- MgCdHg2Se4 (space group I-42m), +2% biaxial strain in the (110) plane: SevenNet-0 (machine-learned potential) volume 30.3 Å³ per atom
- hexagonal zinc(II) sulfide (space group P63mc, No. 186): r2SCAN lattice constant a 3.810 Å, lattice constant c 49.77 Å, density 4.137 g/cm³, mean distance to the nearest neighbour 2.333 Å, shortest distance from S to its first shell of neighbours 2.333 Å, longest distance from S to its first shell of neighbours 2.338 Å [experiment: a = 3.82, c = 50.08 Å (16-layer polytype, diffraction); ZnS (wurtzite, P63mc): density 4.03 g/cm³]
- tetragonal SnInPd (space group P4mm, No. 99), at 4 GPa: r2SCAN lattice constant a 3.213 Å, lattice constant c 11.71 Å, density 9.336 g/cm³, mean distance to the nearest neighbour 2.901 Å, mean distance from the Pd site to its 12 nearest neighbours 2.966 Å
- orthorhombic Cu3Pt2Co (space group Pmmm, No. 47), +1.5% biaxial strain in the (001) plane: LDA (VWN) net magnetic moment 0.39 μB per atom
- Mn2CoIn (space group F-43m), +1.2% biaxial strain in the (001) plane: PBEsol (remark: doubtful) computed band gap 0.00 eV
- trigonal Cu3FrS2 (space group P-3m1, No. 164): vdW-DF2 (remark: doubtful: it relaxed to a cell whose proportions differ from the given one's by over 8%) hole mass (harmonic mean over directions) 1.013 m_e, shear modulus (Hill average) 6.10 GPa, Young's modulus (Hill average) 16.05 GPa, elastic constant C11 24.58 GPa, elastic constant C12 8.61 GPa
- orthorhombic silver tetrathioarsenate (space group Pmn21, No. 31), +1% biaxial strain in the (100) plane: HSE06 volume 23.2 Å³ per atom [experiment: unstrained Ag3AsS4 (Pmn21): volume 22.33 Å³/atom (diffraction)]
- rhombohedral Sr4Se3 (space group R-3m, No. 166): PBEsol density of states within about 0.2 eV of the Fermi level 0.291 states/eV per atom, shear modulus (Hill average) 17.98 GPa, Young's modulus (Hill average) 45.81 GPa, elastic constant C11 59.53 GPa, elastic constant C12 21.29 GPa, elastic constant C13 20.23 GPa
- tetragonal Cu2AlYO2Se2 (space group P4mm, No. 99), on the lattice of YScCu2O2Se2: WC density of states within about 0.2 eV of the Fermi level 0.077 states/eV per atom
- triclinic C14H10Sb4 (space group P-1, No. 2): HSE06+D3(BJ) computed band gap 0.00 eV
- trigonal TiCaSeO6 (space group P-31m, No. 162): vdW-DF-cx+U net magnetic moment 0.06 μB per atom
- hexagonal Zr3Hf3GeSi2 (space group P-62m, No. 189), on the lattice of Hf3Ti3GeSi2: r2SCAN elastic constant C33 270.6 GPa, elastic constant C44 119.2 GPa, Poisson's ratio (Hill average) 0.312, longitudinal speed of sound in a polycrystal 5.753 km/s, transverse speed of sound in a polycrystal 3.006 km/s, elastic Debye temperature 387.1 K